DFT results

According to r²SCAN, wurtzite AlSb (P6$_{3}$mc, #186) (-2.25% [0001] uniaxial strain, lateral dimensions fixed) has an energy relative to the unstrained structure of 5.805 meV per atom and a uniaxial stress (+ tensile, − compressive) of -2.812 GPa. According to PBE+U, BaMn2Ga2O6 (I-42m) has a magnetic moment of 0.00 μB per atom. At the WC level, cubic HfPbO$_{3}$ (at 4 GPa, starting from Pmmm) shows a calculated bandgap energy of 2.39 eV. In the lab, HfPbO3 (perovskite, Pbam) at ambient pressure shows a band gap of 3.4 eV (optical measurement). At the GGA-PBE level, orthorhombic PbGeS$_{4}$ (Cmmm, #65) shows a mass per unit volume of 4.729 g/cc, an average distance from each atom to its closest neighbor of 2.485 Å, a length of lattice vector a of 8.587 Å, a lattice constant b of 8.799 Å, a lattice constant c of 3.793 Å and an average first-shell bond length around the S site of 2.663 Å. According to GGA-PBEsol, Hf3GeO8 (P-4m2) has an enthalpy of formation of -3.04 eV per atom. According to r²SCAN, rocksalt MgS (+1.8% [001]/[110] shear strain) has a direction-averaged optical dielectric constant of 4.899 and a static refractive index n(0) averaged over directions of 2.213. Measurements on unstrained MgS (Fm-3m) find a refractive index of 2.271 (at 589 nm, 298 K). Measurements on unstrained MgS (rock salt, Fm-3m) find an electronic permittivity of 5.1. According to GGA-PBEsol, lithium-intercalated graphite (LiC$_{6}$) ((0001) in-plane biaxial strain of +3%) has an out-of-plane strain normal to (0001) of -0.205 %. According to GGA-PBEsol, monoclinic MoW$_{2}$Ta (P2/m, #10) ((001) in-plane biaxial strain of +1.5%) has an average DOS within approximately ±0.2 eV of the Fermi level of 0.398 states/eV per atom, a Fermi-surface average of v$_{F}$ of 7.365 10⁵ m/s, an energy relative to the unstrained structure of 10.19 meV per atom and a direction-averaged in-plane stress σ$_{ip}$ (positive for tension) of 6.715 GPa. According to revPBE, tetragonal NbTiO$_{4}$ (P$\bar{4}$m2, #115) (remark: doubtful: it includes the strain energy of another functional's geometry) has an enthalpy of formation of -2.47 eV per atom. According to r2SCAN+rVV10, trigonal Nb$_{2}$TeSe (P3m1, #156) has a volume of 21.0 Å^3/atom. According to GGA-PBE, Ag5NBr2 (R-3m) has a volume of 21.8 Å^3/atom. According to rev-vdW-DF2, HfZr3O8 (P-4m2) (+1.6% biaxial strain in the (001) plane) (remark: doubtful) has a directional harmonic mean hole mass ⟨1/m$_{h}$*⟩⁻¹ of 1.465 m_e. According to GGA-PBE, cubic NbN (Fm$\bar{3}$m, #225) (lattice fixed to that of ZrN) has a K$_{0}$ of 175 GPa. Measurements on unstrained NbN (Fm-3m) find a bulk modulus of 292 GPa (single crystal, from measured single-crystal elastic constants). At the GGA-PBEsol level, B1 CsCl (remark: without LO-TO splitting) shows a maximum zone-center phonon frequency (no LO-TO splitting) of 98 cm⁻¹. Measurements on CsCl (Pm-3m) find a highest zone-centre phonon of 101 cm⁻¹ (film, far-infrared transmission). According to GGA-PBEsol, tetragonal TiLaRbO$_{4}$ (I4mm, #107) ((100) in-plane biaxial strain of -2.4%) has a calculated direct gap E$_{g}$,dir of 2.530 eV. According to r²SCAN, a sheet of SnSSe (on the lattice of WSSe) has an average DOS within approximately ±0.2 eV of the Fermi level of 0.621 states/eV per atom.